DFT results

Crystal  Symmetry  System  expt.  Method  Average volume per atom [Å³/atom]
ordered ZnSe0.5Te0.5  P4/mmm, tetragonal  -  -  MS2  20
rhombohedral As2Te3  -  +1.6% biaxial strain in the (0001) plane  unstrained As2Te3 (C2/m): volume 28.45 Å³/atom (diffraction)  BEEF-vdW  30